[DFT-HSE06] Bi2 Ga1 Hf4 Zr2 (space group Amm2): near-Fermi-level density of states (DOS, window half-width ≈ 0.2 eV) = 0.249 states/eV per atom
[SevenNet-l3i5 (machine-learned potential)] In3 Mg2 Mn1 S8 (space group R3̄m): enthalpy of formation = -0.79 eV per atom
[r2SCAN+SOC] UNi5 (space group F-43m), +2% biaxial strain in the (001) plane: cell volume per atom = 12.7 Å3/atom
[DFT (LDA)] CO2 (space group P42/mnm), at 1 GPa: lowest optical-branch frequency at the BZ center (negative for an imaginary mode) = 144.1 1/cm
[DFT-HSE06] α-NbO2 (space group I41/a): calculated band gap = 1.46 eV [measured: band gap = 0.88 eV]
[PET-OMat-S (machine-learned potential)] Cu3 Ni1 S2 Se2 (space group Cmm2): G_Hill = 14.94 GPa, E_VRH = 38.22 GPa, Poisson's ratio (Voigt–Reuss–Hill average) = 0.280, longitudinal wave velocity of the polycrystalline aggregate = 3.139 km s⁻¹, transverse wave speed c_T in a polycrystalline solid = 1.736 km s⁻¹, θ_D^el = 213.1 K
[PET-OMat-S (machine-learned potential)] Co4 Fe5 Pt1 (space group P4/mmm), uniaxially strained by +3.6% along [001], zero transverse strain: ΔE vs. the undeformed cell = 11.04 meV/atom, σ (uniaxial, tension positive) = 8.018 GPa
[DFT-PBEsol] Ge4 Mo1 Nb4 Ta1 Zr2 (space group I4mm): enthalpy of formation = -0.47 eV per atom
[DFT-r2SCAN] Co1 Ga1 Ni2 (space group P4/mmm): cell volume per atom = 11.4 Å3/atom
[r2SCAN+D3(BJ)] Mo2 S5 Te3 W2 (space group P3m1): lattice constant a = 3.296 angstrom, lattice parameter c = 25.96 angstrom, calculated density = 7.497 g/cm^3, average distance from each atom to its closest neighbor = 2.491 angstrom, distance from tungsten to the closest atom in its first coordination shell = 2.417 angstrom, distance from tungsten to the furthest atom in its first coordination sphere = 2.704 angstrom
[WC] CdSiF6 (space group R-3): G_Hill = 19.03 GPa, E_VRH = 45.67 GPa, C11 = 53.41 GPa, C12 = 0.76 GPa, C13 = 15.64 GPa
[DFT-r2SCAN] ordered Mg₀.₂₅Cd₀.₇₅Se (space group P2₁/m): enthalpy of formation = -0.84 eV per atom
[DFT-PBEsol] strontium zincate (space group R3̄m), biaxially strained by +1% in the (101̄0) plane: cell volume per atom = 18.7 Å3/atom [measured: unstrained SrZnO2 (Pnma): volume = 13.90 Å³/atom (diffraction)]
[DFT-PBEsol] Li1 O6 Zr3 (space group Cm): near-Fermi-level density of states (DOS, window half-width ≈ 0.2 eV) = 0.397 states/eV per atom
[DFT-PBEsol] Ca2 La1 O6 P1 (space group P2₁/c): cell volume per atom = 12.1 Å3/atom
[RPA@PBEsol] manganese aluminium boride MAB phase (space group Cmmm) (remark: doubtful: it includes the strain energy of another functional's geometry): enthalpy of formation = -0.41 eV per atom